Calculated properties

B<sub>2</sub>NP (P-6m2, No. 187); r2SCAN+D4; average volume per atom: 13.3 Å³/atom
Pb7S5Te2 (C2/m), +0.75% uniaxial strain along [010]; DFT-PBEsol; average volume per atom: 27.8 Å³/atom
Ba2SnTiO6 (Fm-3m); DFT-r2SCAN; average volume per atom: 13.4 Å³/atom
Ca<sub>5</sub>OSe<sub>4</sub> (I4/mmm, No. 139); DFT-PBEsol; average volume per atom: 23.3 Å³/atom
SnSiO4 (Cmmm), +0.8% biaxial strain in the (001) plane; DFT (LDA); average volume per atom: 10.0 Å³/atom
MoPtNi (Imm2); RPBE; average volume per atom: 14.2 Å³/atom
TiTa<sub>2</sub>NbC<sub>4</sub> (R3m, No. 160), -2% biaxial strain in the (0001) plane; PET-MAD-S 1.6 (machine-learned potential); average volume per atom: 10.7 Å³/atom
10H-silicon carbide (P3m1, No. 156), -2.4% uniaxial strain along [0001]; PET-OMat-S (machine-learned potential); average volume per atom: 10.3 Å³/atom; vs expt.: unstrained SiC (P3m1): volume 10.34 Å³/atom (diffraction)